With SevenNet-l3i5 (machine-learned potential), we obtain for Ge1 Si1 Ti1 Zr1 (space group Pm, no. 6) (uniaxially strained by +1.6% along [010]) a cell volume per atom of 17.2 Å³ per atom. With PBE+D3(BJ), we obtain for Al1 B1 N2 (space group R3, no. 146) a harmonic average of the effective mass of holes over crystal directions of 1.439 mₑ. With HSE06@PBE, we obtain for HfZrO₄ (hafnium zirconium oxide) (space group Pc, no. 7) (uniaxially strained by -2% along [010]) a theoretical direct gap E_g,dir of 6.135 eV. In experiments on As2 O7 Pb2 (phase not stated), the density is 6.85 g/cm³ (288 K, specific gravity 15/15 C). With DFT-r2SCAN, we obtain for As2 O7 Pb2 (space group Fd3̄m, no. 227) a unit-cell edge length a of 10.31 Å, a mass density of 8.203 g/cm3 and a mean NN distance of 2.017 Å. In the lab, unstrained AlAs (F-43m) shows a band gap of 2.17 eV (298 K). Calculations on AlAs (aluminum arsenide) (lattice parameters set to AlP values) with GW (G0W0 from PBE) yield a theoretical VBM–CBM gap of 1.87 eV. Calculations on YLuAl₂O₆ (yttrium lutetium aluminum oxide) (space group I4̄2m, no. 121) (under an applied pressure of 15 GPa) with DFT-r2SCAN yield a theoretical direct gap E_g,dir of 4.362 eV. When HgTe (F-43m) is measured, the electron mass is 0.029 m_e. Calculations on cinnabar-type HgTe with PBE+D3(BJ)-ATM+SOC (remark: doubtful) yield an electron band mass of 0.50 mₑ. Calculations on Se1 Sn3 Te2 (space group P3̄m1, no. 164) ((0001) in-plane biaxial strain of -1.2%) with DFT-PBEsol (remark: without LO-TO splitting) yield a top zone-centre optical mode of 145 cm^-1. Experiment gives unstrained LaScO3 (Pnma) a volume of 13.31 Å³/atom (diffraction). Calculations on orthorhombic perovskite LaScO₃ (uniaxially strained by +1.5% along [001]) with PET-OMat-S (machine-learned potential) yield a cell volume per atom of 13.6 Å³ per atom. In experiments on Rh (Fm-3m) at ambient pressure, the band gap is 0 eV (a metal, no gap). With MS2, we obtain for Rh (under an applied pressure of 10 GPa) a theoretical VBM–CBM gap of 0.00 eV. With DFT-PBE, we obtain for TaTi₂VSi₄ (tantalum titanium vanadium silicide) (space group Pmmm, no. 47) a density of states within about 0.2 eV of the Fermi energy of 0.544 states/eV per atom. Calculations on S2 Se1 Sn4 Te1 (space group C2/m, no. 12) with MACE-MPA-0 (machine-learned potential) yield a wavenumber of the lowest-lying optical phonon at the Brillouin zone centre (negative if imaginary) of -37.00 cm^-1. With DFT-r2SCAN, we obtain for Cr3 O10 Te2 (space group P1̄, no. 2) a maximum local spin moment of 2.760 μ_B. Calculations on B-Ta₂O₅ with r2SCAN+rVV10 yield an electron band mass of 1.97 mₑ. With DFT-PBE, we obtain for a two-dimensional (2D) nanosheet of F4 Ge1 an electron affinity of 6.48 eV. Calculations on HfSn2SiO8 (space group P3m1) with DFT-PBEsol yield a cell volume per atom of 25.6 Å³ per atom. With PBE+D3, we obtain for Ba₂S₃ (barium sulfide) (space group I4₁md, no. 109) a stiffness matrix element C33 of 74.96 GPa, a stiffness matrix element C44 of 8.49 GPa, a polycrystalline Poisson's ratio ν (Hill average) of 0.320, an aggregate compressional wave velocity V_P of 3.594 km/s, a polycrystalline shear wave velocity of 1.849 km/s and an elastic Debye temperature θ_D of 199.6 K. With DFT-r2SCAN, we obtain for Y2GaN3 (space group P-3m1) (at 10 GPa) a stiffness matrix element C33 of 394.5 GPa and a stiffness matrix element C44 of 101.8 GPa. In experiments on GaN (P63mc), the volume is 11.52 Å³/atom (diffraction). Calculations on zinc-blende GaN (space group F-43m) with MS2 yield a cell volume per atom of 11.8 Å³ per atom. Calculations on intermetallic CoAl (space group R3̄m, no. 166) (uniaxial strain ∥ [112̄0]: +1.5%, transverse dimensions constant) with DFT-PBEsol yield a mean NN distance of 2.465 Å, a shortest Al–X distance (X in the first shell) of 2.465 Å and a longest center-to-vertex distance in the Al coordination polyhedron of 2.722 Å. With DFT-PBEsol, we obtain for CuFePt₂F₁₂ (copper iron platinum fluoride) (space group P1̄, no. 2) (uniaxial strain ∥ [100]: -2.25%, transverse dimensions constant) a mean NN distance of 1.954 Å, a shortest Cu–X distance (X in the first shell) of 2.004 Å and a longest center-to-vertex distance in the Cu coordination polyhedron of 2.043 Å. With DFT-PBEsol, we obtain for Ge1 Ni3 Pt1 Si3 (space group Pm, no. 6) ((010) in-plane biaxial strain of +2.4%) a cell volume per atom of 13.1 Å³ per atom. Measurements on BaPbO3 (Imma) find a = 6.007, b = 8.476, c = 6.063 Å (diffraction, on the paper's own axes). Measurements on BaPbO3 (perovskite, Pm-3m) find a density of 8.3 g/cm³. With DFT-r2SCAN, we obtain for BaPbO₃ (barium lead oxide) (space group Imma, no. 74) a unit-cell edge length a of 6.053 Å, a cell length b of 8.546 Å, a lattice constant c of 6.128 Å, a mass density of 8.225 g/cm3, a mean NN distance of 2.278 Å and a shortest Pb–X distance (X in the first shell) of 2.175 Å. Calculations on ZrWC₂ (zirconium tungsten carbide) (space group Pmm2, no. 25) (uniaxially strained by -1% along [001]) with DFT-PBE yield a density of states within about 0.2 eV of the Fermi energy of 0.761 states/eV per atom, a mean Fermi velocity ⟨v_F⟩ of 2.906 10⁵ m/s, an elastic strain energy of 1.397 meV per atom and a uniaxial normal stress (compression negative) of -3.834 GPa. Calculations on AuCrTe2 (space group P-3m1) (-2% biaxial strain in the (11-20) plane) with DFT-PBE yield a unit-cell edge length a of 4.287 Å, a lattice constant c of 5.783 Å, a mass density of 8.896 g/cm3, a mean NN distance of 2.801 Å, a shortest Te–X distance (X in the first shell) of 2.770 Å and a longest center-to-vertex distance in the Te coordination polyhedron of 3.001 Å. With MACE-MPA-0+D3(BJ) (machine-learned potential), we obtain for In₂GaAlO₆ (indium gallium aluminum oxide) (space group Cm, no. 8) (uniaxially strained by -1% along [010]) a cell volume per atom of 11.7 Å³ per atom. With LAK, we obtain for AuCoAs₂ (gold cobalt arsenide) (space group P3̄m1, no. 164) ((101̄0) in-plane biaxial strain of +3%) a density of states within about 0.2 eV of the Fermi energy of 0.669 states/eV per atom, a mean Fermi velocity ⟨v_F⟩ of 3.407 10⁵ m/s and a ⟨σ_∥⟩ (tension positive) of 3.094 GPa. Calculations on O6 Si1 Sn1 Zn2 (space group R3, no. 146) ((0001) in-plane biaxial strain of -1.2%) with DFT-PBE yield a theoretical VBM–CBM gap of 2.32 eV. Calculations on Fe₃NiB₂ (iron nickel boride) (space group Cmcm, no. 63) ((001) in-plane biaxial strain of +2%) with DFT-r2SCAN yield a magnetic moment of 1.23 μB per atom. With DFT (LDA), we obtain for La2BiSb3 (space group Aem2) (remark: doubtful: it includes the strain energy of another functional's geometry) an enthalpy of formation of -0.85 eV per atom. With optB88-vdW, we obtain for Mo1 S1 Se7 W3 (space group P3m1, no. 156) a theoretical VBM–CBM gap of 0.85 eV. Calculations on C1 Hf1 N1 Ti1 (space group P4/mmm, no. 123) with DFT-PBEsol (remark: without LO-TO splitting) yield a top zone-centre optical mode of 643 cm^-1.